When the (010) surface of marcasite FeS2 in Pnnm (10.8 Å film) is calculated with DFT (PBE) (remark: doubtful), the E_vac − E_CBM is 4.7 eV.
We ran DFT (PBEsol) on substitutional lead on the lithium site (PbLi) in ilmenite-type lithium metaniobate in R-3, #148 (on 1 of 8 sublattice sites) and found that its total magnetic moment per cell is 1 μ_B and its maximum local spin moment is 0.457 μ_B.
We ran DFT-LDA on a neutral missing tellurium atom (VTe) (next to 1 Mg and 3 Zn) in ordered Mg0.2Cd0.4Zn0.4Te in Cm, #8 (30-atom supercell, elemental reference states) (remark: doubtful: it includes the strain energy of another functional's geometry) and found that its formation energy is 3.6 eV.
We ran DFT-LDA on alpha-titanium and found that its electronic density of states near the Fermi level (within about 0.4 eV) is 1.291 states/eV per atom.
We ran RPBE on an ordered In0.5Al0.5P0.5As0.5(11-20) slab in R3m, #160 (4.1 Å thick film) and found that its ionisation energy is 5.5 eV.
When Nb4Ta2CN2 in C2, #5 is calculated with PET-OMat-S (machine-learned potential), the ΔH_f is -0.8 eV per atom.
We ran DFT-LDA on a neutral Ge vacancy in SiGe in P63/mmc (32-atom cell, Ge-rich) (remark: doubtful: it includes the strain energy of another functional's geometry) and found that its formation energy is 3.2 eV.
We ran DFT (PBE) on Zr4O4Te3S in R3, #146 and found that its effective mass of electrons is 1.27 m₀.
We ran HSE06 hybrid DFT on RhIrBa2Sr2O8 in Amm2, #38 and found that its net magnetization is 0.1 μ_B/atom.
When an isolated sheet of Ga2AlIn3S3Se3 in Cm, #8 (3-layer slab) is calculated with PBE+D3(BJ) (remark: doubtful), the ionisation energy is 4.9 eV.
When substitutional chromium on the tungsten site (CrW) (site 3 of 4) in ordered WSe0.25Te1.75 in Pm, #6 (12.5% Cr-doped) is calculated with HSE03 (remark: doubtful), the calculated max. energy gap near E_F is 0.710 eV and the calculated occupied-unoccupied gap is 0.710 eV.
When Sb2S3 in R-3m is calculated with SevenNet-l3i5+D3(BJ) (machine-learned potential), the volume per atom is 23 Å³/atom. In the lab, Sb2S3 (Pnma) shows a volume of 24.37 Å³/atom (diffraction).
When VNb2CN2 in I4/mmm, #139 is calculated with optB86b-vdW, the electronic density of states near the Fermi level (within about 0.4 eV) is 0.545 states/eV per atom.
When a neutral native tantalum interstitial (Ta_i) in NbTaC in P3m1, #156 (supercell size: 27 atoms) is calculated with DFT (PBEsol), the electronic density of states near the Fermi level (within about 0.4 eV) is 0.391 states/eV per atom.
When a neutral missing indium atom (VIn) (site 1 of 2) in indium(II) sulfide (InS) in R3m, #160 (supercell size: 28 atoms) is calculated with PBE+D3(BJ), the average outward breathing displacement of the defect's nearest neighbours is 0.282 Å and the maximum change in position of a host atom is 1.577 Å.
When an isolated sheet of SnNbSeS3 in Pm, #6 (1 ML) is calculated with DFT-LDA, the total DOS at the Fermi energy is 0.431 states/eV per atom.
When Ba2HfZrO6 in P4/mmm is calculated with PET-MAD-S 1.6 (machine-learned potential), the K_0 is 157 GPa.
We ran GW (G0W0 from PBE) on ordered MgSn0.5Ge0.5O3 in R3, #146 and found that its calculated band gap is 4.4 eV.
When ordered In0.5GaAl1.5PN2 in Cm, #8 is calculated with DFT (PBE) (remark: doubtful: it includes the strain energy of another functional's geometry), the energy relative to the composition-weighted average of InGa2Al3P6 and InGa2Al3N6 in their P1 forms is 248.7 meV atom⁻¹.
We ran HSE06 hybrid DFT on an isolated sheet of platinum disulphide (PtS2) in P-3m1, #164 (1 ML) and found that its calculated band gap is 2.7 eV. When PtS2 (1T layered, P-3m1) is measured, the band gap is 1.03 eV (few layers, film, 3.8 nm, 77 K, STS).
When a (110) slab of molybdenum monoarsenide (MoAs) in I41md, #109 (5.9 Å thick film) is calculated with DFT (PBE), the vacuum work function is 4.5 eV.
When a Ga2CdPdSr(110) slab in P4/nmm, #129 (4.4 Å thick film) is calculated with revPBE, the calculated band gap is 0.0 eV.
We ran DFT (PBEsol) on a (100) slab of rutile (titanium(IV) oxide) (6.9 Å thick film) and found that its average distance from each atom to its closest neighbor is 1.869 Å, its vertical distance between the film's topmost and bottommost nuclei is 6.464 Å and its minimum nearest-neighbour distance is 1.842 Å.
When a Ni2CoFeB2(110) slab in Fmm2, #42 (3.6 Å thick film) is calculated with SevenNet-0 (machine-learned potential), the surface formation energy is 2.3 J/m2.
We ran revPBE+D3(BJ) on the (11-20) surface of Ca2Cl3Br in P-6m2 (11.8 Å film) and found that its E_vac − E_CBM is 1.8 eV.
We ran MACE-MPA-0 (machine-learned potential) on P substituting for S (next to 3 Cd and 1 Hg) in Cd2HgS2Te in P3m1 (1 in 8) and found that its ΔE_sub is 1.1 eV.
When substitutional tellurium on the arsenic site (TeAs) in Mg2AsH in P4/mmm, #123 (on 1 of 8 sublattice sites) is calculated with DFT (PBE) (remark: doubtful: it includes the strain energy of another functional's geometry), the ΔE_sub is 0.0 eV.
When an ordered Sr0.5Ca0.5H2(100) slab in Pmn21, #31 (5.6 Å thick film) is calculated with PBE0@PBE, the calculated smallest valence-to-conduction band gap at the same k-point is 5.062 eV.
We ran DFT-LDA on an ordered Mg0.6Zn0.4O(100) slab in C2/m, #12 (17.3 Å thick film) and found that its ionisation energy is 4.3 eV.
When a neutral missing tellurium atom (VTe) (next to 3 Re) in Re3MoS4Te4 in R3m, #160 (24-atom supercell, elemental reference states) is calculated with SevenNet-0 (machine-learned potential), the formation energy is 1.2 eV.
When an ordered ZnSe0.8Te0.2(100) slab in I-4m2, #119 (4.1 Å thick film) is calculated with BLYP+D3(BJ), the E_vac − E_CBM is 2.9 eV.
When an ordered In0.5Ga0.25Al0.25N(11-20) slab in P3m1, #156 (6.7 Å thick film) is calculated with DFT (PBE), the surface formation energy is 1.2 J/m2.